Computed values

rhombohedral PtI2 in R-3, No. 148 | HSE06+D3 | calculated minimum direct band gap 1.66 eV | calculated density 8.12 g/cc | ΔE vs. competing phases 40 meV/atom [experiment: PtI2 (P21/c): density 7.65 g/cm³]
wolframite-type ScNbO4 in P2/c, No. 13 | HSE | calculated minimum direct band gap 5.22 eV | calculated density 4.83 g/cc | ΔE vs. competing phases -51 meV/atom [experiment: band gap 4.8 eV (monoclinic wolframite-type, powder, UV-vis diffuse reflectance)]
cubic Ba6HfO8 in Fm-3m, No. 225 | HSE | calculated minimum direct band gap 3.81 eV | calculated band gap with SOC 3.74 eV
NaIrO2 in R-3m | HSE | calculated minimum direct band gap 3.49 eV
tetragonal BaNbO2N in P4mm, No. 99 | r²SCANh | calculated minimum direct band gap 2.96 eV | calculated density 6.29 g/cc
monoclinic MgIn2P12N22 in C2/m, No. 12 | HSE | calculated minimum direct band gap 4.40 eV | ΔE vs. competing phases 7 meV/atom
rhombohedral SnBiSbTe in R3m, No. 160 | HSE | calculated minimum direct band gap 0.60 eV
trigonal Cs2Sc(HPO3)2Cl in P-3m1, No. 164 | HSE | calculated minimum direct band gap 6.51 eV